| crystal | space group | case | method | result | lab value |
|---|---|---|---|---|---|
| V2SiO5 | I41/amd | - | r²SCAN | lattice parameter along the a axis 5.362 Å; cell parameter along the c axis 12.42 Å; calculated density 3.906 g/cc; ⟨dNN⟩ 1.769 Å; d_min(O–first shell) 1.622 Å; first-shell O bond distance (max.) 2.051 Å | - |
| Y₃GaSe₂ | Immm, no. 71 | biaxially strained by -1% in the (001) plane | r²SCAN | lattice parameter along the a axis 3.975 Å; b 5.762 Å; cell parameter along the c axis 12.75 Å; calculated density 5.623 g/cc; ⟨dNN⟩ 2.881 Å; d_min(Se–first shell) 2.882 Å | - |
| LiSbTe₂ | P4mm, no. 99 | - | HSE06 | lattice parameter along the a axis 4.263 Å; cell parameter along the c axis 6.386 Å; calculated density 5.494 g/cc; ⟨dNN⟩ 2.846 Å | - |
| tetragonal thallium indium ditelluride | I4/mcm, no. 140 | under 6 GPa pressure | r²SCAN | lattice parameter along the a axis 8.105 Å; cell parameter along the c axis 7.014 Å; calculated density 8.281 g/cc; ⟨dNN⟩ 2.949 Å; d_min(In–first shell) 2.789 Å; first-shell In bond distance (max.) 2.789 Å | TlInTe2 (tetragonal TlSe-type (B37), I4/mcm) at ambient pressure: a = 8.48, c = 7.189 Å (powder, X-ray diffraction) |